DFT results

1. Ta (Pm-3n): PET-MAD-S 1.6 (machine-learned potential) V/N 18.4 Å³ per atom [experiment: Ta (P-421m): volume 18.41 Å³/atom (diffraction)]
2. orthorhombic Y₂Ni₂Ga (Immm, No. 71): r²SCAN V/N 18.4 Å³ per atom
3. Cu2GeS2Te (Imm2), -1% uniaxial strain along [010]: PBEsol V/N 20.3 Å³ per atom
4. triclinic Hg₃Sb₂BrCl (P1, No. 1): HSE06+D3(BJ) V/N 31.7 Å³ per atom
5. Ni3Zn3Al (R-3m): vdW-DF-C09 V/N 12.7 Å³ per atom
6. AgCuBi (F-43m): HISS V/N 21.1 Å³ per atom
7. double perovskite Ba2ScTaO6 (Fm-3m): PBEsol V/N 13.7 Å³ per atom
8. α-Li₂O, under uniaxial strain of +1.5% in the [001] direction: r2SCAN+D4 V/N 8.0 Å³ per atom [experiment: unstrained Li2O (Fm-3m): volume 8.23 Å³/atom (diffraction)]
9. triclinic WV₄ (P1̄, No. 2): HSE12s V/N 13.6 Å³ per atom
10. cubic PdSe₂ (Pa3̄, No. 205): PBEsol V/N 19.4 Å³ per atom [experiment: PdSe2 (Pbca): volume 21.20 Å³/atom (diffraction)]
11. monoclinic AgGaSeTe (Cc, No. 9), at p = 6 GPa: PBEsol V/N 24.6 Å³ per atom
12. trigonal Ti₃SO₅ (P31m, No. 157): r2SCAN+D3(BJ)-ATM V/N 14.1 Å³ per atom
13. cubic KTaF₆ (Fm3̄m, No. 225): r²SCAN V/N 23.4 Å³ per atom
14. Na2LiRhCl6 (R3): r²SCAN V/N 23.6 Å³ per atom
15. Ba2IrCu (R3m), at 2 GPa: HSE03+SOC V/N 32.6 Å³ per atom
16. triclinic Cs₂Nb₂TeSSe₄ (P1, No. 1): rev-vdW-DF2 V/N 33.5 Å³ per atom